DFT results

r2SCAN gives hexagonal Lu3Rh3As2 in P-62m a cell volume per atom of 18.5 Å³/atom.

r2SCAN predicts that hexagonal LuMgPd in P-62m has a shear modulus G of 22 GPa and a Young modulus of 61 GPa.

PBE predicts that rhombohedral Eu2PCl in R-3m has a total magnetic moment per atom of 3.50 μ_B/atom.

r2SCAN gives tetragonal argentic fluoride (AgF2) in P41212 an energy of the lowest non-ferromagnetic order relative to the ferromagnetic state of -99 meV per magnetic atom.

HSE06 gives SrS2 in I4/mcm a calculated energy gap of 2.34 eV. Experimentally, SrS2 (C2/c) has a band gap of 2.47 eV (nanostructure, diffuse reflectance).

spin-polarised G0W0 from r2SCAN (with PBE+U's spin-orbit coupling added) predicts that trigonal CdNi2O3 in P-3m1 (start: r²SCAN) has a r2SCAN+G0W0 band gap with SOC of 1.98 eV, a splitting between majority- and minority-spin CBMs in r²SCAN-based G0W0 with spin-orbit interaction of 0.00 eV and a r2SCAN+G0W0+SOC separation between the conduction band edge and the lowest unoccupied d state of 1.33 eV.

PBE gives cubic YURh6B2 in Fm-3m a cell volume per atom of 14.9 Å³/atom.

r2SCAN gives orthorhombic CsYF4 in Fmmm a total magnetic moment per atom of 0.00 μ_B/atom.

HSE06 predicts that orthorhombic Cs3Al2H5 in Cmmm has a total magnetic moment per atom of 0.00 μ_B/atom.

r2SCAN predicts that NaMgSb in P4/nmm has an enthalpy of formation of -0.66 eV per atom.

r2SCAN predicts that tetragonal Re2GaAlGe2 in P4/nmm has a compression modulus of 206 GPa.

r2SCAN+U predicts that monoclinic Li4NiFe3O8 in C2/m has a density ρ of 4.43 g cm⁻³ and an energy relative to competing phases of 32 meV/atom.

r2SCAN+rVV10 gives monoclinic Au3TeBr in P21/m an enthalpy of formation of 0.00 eV per atom.

r2SCAN predicts that orthorhombic SrIrIn2 in Cmcm has a shear modulus G of 27 GPa and a Young modulus of 71 GPa.

r2SCAN gives Zr2AlSi2 in Immm an enthalpy of formation of -0.79 eV per atom.

PBE gives Ce3Ga in Pm-3m a calculated energy gap of 0.00 eV.